Computed values

Compound	Space group	Case	measured	Functional	Remark	Result
ZrTaSe4	P-3m1, No. 164	substitutional sulfur impurity at the selenium site (S_Se) (next to 3 Ta), 1 of 16 replaced	-	optB88-vdW	-	density of electronic states g(E) within roughly 0.4 eV on either side of the Fermi level 0.390 states/eV per atom
TaIrZn2	F-43m, No. 216	(110)-oriented surface, 8.7 Å thick film	-	PBEsol	-	surface formation energy 2.1 J m-2
TiNbCo6	Fm-3m, No. 225	neutral vacancy on the cobalt sublattice (V_Co), 32-atom supercell, referenced to the pure elements	-	MACE-MPA-0 (machine-learned potential)	-	defect formation enthalpy ΔH_f 1.8 eV
Ba3Ti2InO9	P-3m1, No. 164	neutral boron interstitial (B_i), 30-atom supercell, referenced to the pure elements	-	vdW-DF2	doubtful: it includes the strain energy of another functional's geometry	defect formation enthalpy ΔH_f -1.5 eV
Sr2ZrSnO6	P21/c, No. 14	(010)-oriented surface, 8.7 Å thick film	-	HISS	-	electron affinity 2.6 eV
SrB2MnO6	R-3, No. 148	substitutional selenium impurity at the oxygen site (Se_O), 1 of 24 replaced	-	optB88-vdW+U	-	net spin magnetisation per cell 12 μB; largest local magnetic moment (spin contribution) 3.243 μB
MnPd3Zn4	P4/mmm, No. 123	-	-	PBEsol	-	V/N 14 Å^3/atom
ScSnTe	P4/nmm, No. 129	(100)-oriented surface, 10.1 Å thick film	-	r2SCAN	-	vacuum work function 4.5 eV
InP	-	(110) slab, thickness ~10 Å, N replacing the outermost P atoms	-	LDA	-	electron affinity 5.0 eV
CaCu2P2	P4/nmm, No. 129	(100)-oriented surface, 7.9 Å thick film	-	PBEsol	-	calculated energy gap 0.0 eV
In2Se	P63/mmc, No. 194	-	-	HISS	doubtful	density of electronic states g(E) within roughly 0.4 eV on either side of the Fermi level 0.226 states/eV per atom
Pd2Au3AgIn3	P-62m, No. 189	neutral silver-on-indium antisite (Ag_In), 27-atom host supercell	-	HSE06	-	density of electronic states g(E) within roughly 0.4 eV on either side of the Fermi level 0.281 states/eV per atom
Ba2SrCl6	P-62m, No. 189	substitutional sulfur impurity at the chlorine site (S_Cl) (12-fold site), 1 of 36 replaced	-	PET-OMat-S (machine-learned potential)	-	energy of substitution 2.9 eV
InNiGe	F-43m, No. 216	(110)-oriented surface, 10.4 Å thick film	-	HSE06	-	density of electronic states g(E) within roughly 0.2 eV on either side of the Fermi level 0.335 states/eV per atom
MgB7	C2/m, No. 12	substitutional lutetium impurity at the magnesium site (Lu_Mg) (2-fold site), 1 of 8 replaced	-	r2SCAN	-	a 10.06 Å; lattice constant b 10.49 Å; cell length c 5.946 Å; avg. dopant–NN distance (2 neighbors) 2.428 Å; volume change per atom 0.485 %
powellite (CaMoO4)	-	-	band gap 4.5 eV (tetragonal scheelite, single crystal, optical absorption)	HISS	-	calculated largest E_g near the Fermi energy 5.563 eV; calculated energy gap between occupied and unoccupied states 5.563 eV
In5AlP4Sb2	Pmm2	neutral Al-on-Sb antisite, 24-atom cell	-	HSE06	-	calculated energy gap between occupied and unoccupied states 0.000 eV
PbSn5Se2S4	C2, No. 5	-	-	mBEEF	doubtful: the cell and its end members may not have kept one structure	PbSn5Se6–PbSn5S6 mixing energy (C2/m endmembers as reference) -2.550 meV/atom
MgScIrNi	F-43m	Au substituting for Ir, 1 in 8	-	r2SCAN	-	a 6.267 Å; avg. dopant–NN distance (8 neighbors) 2.768 Å; volume change per atom 1.159 %
MgRhCuSn	F-43m, No. 216	(110)-oriented surface, 11.1 Å thick film	-	r2SCAN	-	vacuum work function 4.2 eV
Cd2STe	Pmn21, No. 31	neutral copper interstitial (Cu_i), 32-atom host supercell	-	r2SCAN	-	calculated largest E_g near the Fermi energy 0.721 eV; calculated energy gap between occupied and unoccupied states 0.000 eV
Mg2Ge	P4/nmm	Al substituting for Mg (12-fold site), 1 in 16	-	PBEsol	-	density of electronic states g(E) within roughly 0.4 eV on either side of the Fermi level 0.271 states/eV per atom
Zr3Ta2AlC2	P3m1	Cd substituting for Al, 1 in 4	-	HSE06	-	energy of substitution 1.1 eV
Fe3CoPt4	P4/mmm	-	-	PET-OMat-S (machine-learned potential)	-	shear modulus (VRH average) 88.15 GPa; E_VRH 227.3 GPa; single-crystal elastic constant C11 334.7 GPa; single-crystal elastic constant C12 50.04 GPa; single-crystal elastic constant C13 142.8 GPa; single-crystal elastic constant C33 280.2 GPa